Calculated properties

| Formula | Space group | System | measured | Functional | Remark | Result |
|---|---|---|---|---|---|---|
| PtRh₃La₂P₄ | C222, orthorhombic | - | - | vdW-DF2 | - | near-Fermi-level density of states (DOS, window half-width ≈ 0.4 eV) 0.553 states/eV per atom |
| Ca2AuN | Cmcm | (110) surface, 6.8 Å film | - | PBEsol | - | VBM depth below vacuum 2.57 eV |
| orthorhombic tungsten trioxide | Pbcn, orthorhombic | - | WO3 (phase not stated): band gap = 2.8 eV (orthorhombic) | HSE06 | - | calculated largest energy gap near the Fermi level 2.890 eV; calculated E_LUMO − E_HOMO 2.890 eV |
| TiNd₂MgO₆ | P2₁/c, monoclinic | - | - | SevenNet-0+D3(BJ) (machine-learned potential) | - | volume per atom 11.9 Å³ per atom |
| NpAl4 | C2/c | Ni substituting for Al (12-fold site), 1 in 24 | - | PBEsol | not the ground state; doubtful | net μ_spin per cell 23.71 Bohr magnetons |
| Fe3O4 | I41/amd | Ru substituting for Fe (6-fold site), 1 in 12 | - | HISS | - | near-Fermi-level density of states (DOS, window half-width ≈ 0.4 eV) 0.079 states/eV per atom; spin polarisation in the vicinity of the Fermi level -100 %; net μ_spin per cell 52 Bohr magnetons; largest on-site spin moment 4.258 Bohr magnetons |
| germanium carbide (GeC) | P2/m, monoclinic | Va(Ge)⁰ center (site 1 of 2), supercell size: 32 atoms, chemical potential limit: Ge-rich | - | HSE06+D3(BJ) | doubtful: it includes the strain energy of another functional's geometry | ΔEf 3.47 eV |
| Mo₃Se₃I | R3̄, rhombohedral | - | - | HSEsol | - | near-Fermi-level density of states (DOS, window half-width ≈ 0.4 eV) 0.402 states/eV per atom |
| MoWNb₂Si₈ | Cmm2, orthorhombic | Va(Nb)⁰ center (site 1 of 2), 36-site supercell, all Δμ = 0 relative to the elemental phases | - | HSE06 | doubtful: it includes the strain energy of another functional's geometry | ΔEf 4.66 eV |
| Pt₃Cr | I4/mmm, tetragonal | Ni(Pt) center (site 1 of 2), 1 of 24 replaced | - | r²SCAN | doubtful | a 3.875 Å; cell parameter along the c axis 7.827 Å; mean dopant-site bond length (CN = 12) 2.710 Å; per-atom volume change ΔV/V0 -0.868 % |
| 2H-WS2 | P63/mmc | sheet, 2 layers | WS2 (R3m): ionisation energy = 5.74 eV (film, 1 layer) | HSE06@PBE | - | VBM depth below vacuum 5.52 eV |
| tetragonal silver tantalate | - | (101) facet, film thickness 8.0 Å | - | HSE06 | - | average nearest-neighbor distance 1.963 Å; vertical distance between the film's topmost and bottommost nuclei 9.300 Å; minimum interatomic distance 1.811 Å |
| Pd2Au2AgCu2 | C2/m | - | - | r²SCAN | - | volume per atom 15.0 Å³ per atom |
| W₂V | I4/mmm, tetragonal | (001) facet, film thickness 9.2 Å | - | PBEsol | - | γ_surf 4.56 J/m² |
| two-layer pseudowollastonite (calcium metasilicate) | - | Zr(Ca) center (site 2 of 2), 1 of 6 replaced | - | PBEsol | - | net μ_spin per cell 1.938 Bohr magnetons |
| Na₂CsF₃ | Immm, orthorhombic | - | - | SevenNet-l3i5 (machine-learned potential) | - | ΔHf -2.71 eV per atom |
| AlCoPu | P6̄2m, hexagonal | - | - | r²SCAN | doubtful | near-Fermi-level density of states (DOS, window half-width ≈ 0.4 eV) 1.278 states/eV per atom; spin polarisation in the vicinity of the Fermi level 45.25 %; largest on-site spin moment 4.671 Bohr magnetons |
| Ti₂CSi MAX phase | - | - | - | mTASK | - | near-Fermi-level density of states (DOS, window half-width ≈ 0.4 eV) 0.333 states/eV per atom |
| Cd₂Hg₆Se₃STe₄ | Pm, monoclinic | - | - | r²SCAN | - | ρ_calc 7.174 g cm⁻³; average nearest-neighbor distance 2.694 Å; a 7.773 Å; lattice parameter b 4.488 Å; cell parameter along the c axis 14.88 Å; interaxial angle β in the conventional cell 100.1 degrees |
| CaScTiPt2 | I-4m2 | (100) surface, 10.9 Å film | - | r²SCAN | - | calculated band-gap energy 0.00 eV |
| Al₃AsSb₂ | P6₃mc, hexagonal | (101̄0) facet, film thickness 3.7 Å | - | PBEsol | - | electron affinity χ 3.70 eV |
| AlSc₂Cu₃SiSe₈ | P4̄, tetragonal | - | - | PET-OMat-S (machine-learned potential) | - | ΔHf -0.76 eV per atom |
| CdHg2Zn3Se6 | Pmm2 | - | - | HSE06 | - | calculated largest energy gap near the Fermi level 1.155 eV; calculated E_LUMO − E_HOMO 1.155 eV |
| NiWP | P31m, trigonal | S(P) center (3-fold site), 1 of 9 replaced | - | r²SCAN | - | substitution energy 1.88 eV |
| RbSbS₂ | P1̄, triclinic | Va(Rb)⁰ center (site 1 of 2), 32-atom supercell | - | SOGGA | - | calculated largest energy gap near the Fermi level 1.404 eV; calculated E_LUMO − E_HOMO 0.103 eV |
| VTc | Pm-3m | Fe substituting for Tc, 1 in 16 | - | r²SCAN | - | near-Fermi-level density of states (DOS, window half-width ≈ 0.4 eV) 0.570 states/eV per atom |
| BaB2HfO6 | R-3 | Sc substituting for Hf, 1 in 4 | - | vdW-DF2 | doubtful: the moment doesn't fit the electron count, so bands are partly filled on this k-mesh | calculated largest energy gap near the Fermi level 4.640 eV; calculated E_LUMO − E_HOMO 0.000 eV |
| Ba₄SbI₅ | C2/m, monoclinic | (100) facet, film thickness 10.1 Å | - | r²SCAN+rVV10 | - | calculated band-gap energy 1.75 eV |
| VNb₂Si₂ | P4/mbm, tetragonal | (100) facet, film thickness 13.0 Å | - | BEEF-vdW | - | near-Fermi-level density of states (DOS, window half-width ≈ 0.2 eV) 0.738 states/eV per atom |
| VCsI₃ | P6₃/mmc, hexagonal | (101̄0) facet, film thickness 20.7 Å | - | PBEsol | not the ground state | VBM depth below vacuum 2.96 eV |
| IrY₃ | Pnma, orthorhombic | (100) facet, film thickness 3.6 Å | - | PBEsol | - | γ_surf 1.35 J/m² |
| PtZnCo7 | Imm2 | - | - | PBEsol | - | ΔHf -0.02 eV per atom |